First-principles data

Al18 Ni3 Ta1 Ti2 in C2, monoclinic by PBEsol => E$_{form}$ -0.3 eV/atom
As3 B1 Ga3 N1 in Cm, monoclinic by mBEEF (remark: doubtful: it includes the strain energy of another functional's geometry) => E$_{form}$ -0.1 eV/atom
Ag12 Ge1 O16 S2 Si1 in I-4m2, tetragonal by PBEsol => E$_{form}$ -0.9 eV/atom
Al1 Lu1 Si1 in Cmcm, orthorhombic by r²SCAN+SOC (remark: doubtful: it includes the strain energy of another functional's geometry) => E$_{form}$ -0.6 eV/atom
C4 Ta3 Ti1 in R-3m, rhombohedral by r²SCAN+SOC (remark: doubtful: it includes the strain energy of another functional's geometry) => E$_{form}$ -0.8 eV/atom
Ag3 Cu1 Pd6 Sr2 in P-6m2, hexagonal by PBEsol => E$_{form}$ -0.3 eV/atom
B1 Ni1 in Pnma, orthorhombic by optPBE-vdW => E$_{form}$ -0.2 eV/atom [experiment: B1 Ni1 (Cmcm): formation enthalpy = -46 kJ/mol (quoted from thermochemical reference data)]
Mg2 N3 Ta1 in C2/c, monoclinic by vdW-DF-C09 (remark: doubtful: it includes the strain energy of another functional's geometry) => E$_{form}$ -1.5 eV/atom
Mo3 Nb2 Ta1 in Amm2, orthorhombic by PET-OMAD-S (machine-learned potential) => E$_{form}$ -0.1 eV/atom
Ag3 Cu2 Pt1 in Cm, monoclinic by BEEF-vdW (remark: doubtful: it includes the strain energy of another functional's geometry) => E$_{form}$ 0.1 eV/atom
Li1 Se2 Tb1 in R-3m, rhombohedral by PBEsol => E$_{form}$ -1.7 eV/atom
Ir1 Ti2 in I4/mmm, tetragonal by r2SCAN => E$_{form}$ -0.8 eV/atom